With PET-OMat-S (machine-learned potential), we obtain for orthorhombic RuHfSi4 (space group Amm2, No. 38) (P = 4 GPa) a volume of 14 Å³ per atom.
With r²SCAN+D4, we obtain for hexagonal Ag3Au (space group P6_3/mmc, No. 194) (remark: doubtful) a density of states within about 0.2 eV of the Fermi level of 0.286 states/eV per atom.
Calculations on tetragonal SnPbSeTe (space group P4/mmm, No. 123) (-1.5% uniaxial strain parallel to [100]) with PET-MAD-S 1.6 (machine-learned potential) yield an energy relative to the unstrained cell of 0.788 meV/atom and a uniaxial stress, positive in tension of -0.552 GPa.
With r2SCAN meta-GGA, we obtain for hexagonal ordered InSe0.75S0.25 (space group P-6m2, No. 187) a hole mass (harmonic mean over directions) of 0.258 m_e.
Calculations on Al3GaP4 (space group P-43m) with GGA-PBE (remark: doubtful) yield a mean electron effective mass of 0.39 electron masses.
Calculations on B2NP (space group R3m) with GGA-PBEsol yield a shear modulus (Hill average) of 184.8 GPa, a Young's modulus (Hill average) of 434.1 GPa, an elastic constant C11 of 438.5 GPa, an elastic constant C12 of 98.83 GPa, an elastic constant C13 of 82.05 GPa and an elastic constant C33 of 614.4 GPa.
Calculations on orthorhombic mercuric oxide (under +2.25% shear between [001] and [100]) with PBEsol+D3(BJ) (remark: doubtful) yield a mean electron effective mass of 1.31 electron masses.
With rSCAN, we obtain for monoclinic Au8HfBaSb4 (space group C2/m, No. 12) a calculated band gap of 0.0 eV.
Calculations on 2H-silver gallium oxide (space group P6_3/mmc, No. 194) ((0001) biaxial strain, ε = -2.4%) with PBE+D3(BJ) yield a calculated smallest direct gap of 1.602 eV. When unstrained AgGaO2 (Pna21) is measured, the band gap is 2.19 eV (powder).
With GGA-PBEsol, we obtain for monoclinic ordered Na0.75Li0.25NbO3 (space group C2, No. 5) ((001) biaxial strain, ε = -1.5%) a calculated smallest direct gap of 3.919 eV.
Calculations on Ga5AlN6 (space group R3) (-2.4% biaxial strain in the (0001) plane) with r²SCAN+rVV10 yield a mean electron effective mass of 0.22 electron masses.
Calculations on tetragonal NiCoSi4 (space group P4/mmm, No. 123) (-1.6% uniaxial strain parallel to [100]) with GGA-PBEsol yield a density of states within about 0.2 eV of the Fermi level of 0.175 states/eV per atom, an energy relative to the unstrained cell of 2.642 meV/atom and a uniaxial stress, positive in tension of -3.931 GPa.
With PET-OMat-S (machine-learned potential), we obtain for cubic Pb3La (space group Pm-3m, No. 221) a formation energy of -0.4 eV per atom. Measurements on it find a formation enthalpy of -49.18 kcal/mol (AuCu3 type, 298 K, DTA).
Calculations on orthorhombic TiSnO2Se (space group Pmm2, No. 25) with DFT-LDA yield a lowest optical phonon at the zone centre (negative if imaginary) of -119.5 cm⁻¹.
With GLLB-SC, we obtain for inverse spinel magnesium gallate (space group Imma, No. 74) (+2.25% uniaxial strain parallel to [001]) a calculated band gap of 4.9 eV.
Calculations on rhombohedral PdCa4O6 (space group R-3c, No. 167) ((0001) biaxial strain, ε = -1.2%) with r2SCAN meta-GGA yield a calculated smallest direct gap of 2.182 eV.